Calculated properties

[PBEsol+D3] rhombohedral Sr2AuP [R-3m] (remark: doubtful: it relaxed to a cell whose proportions differ from the given one's by over 8%): bulk modulus = 28 GPa
[HSE] tetragonal CdZn3O4 [P-4m2], -0.5% uniaxial strain along [001]: calculated band gap = 1.83 eV [experiment: CdZn3O4 (alloy, P63mc): band gap = 2.46 eV (film, near-band-edge luminescence)]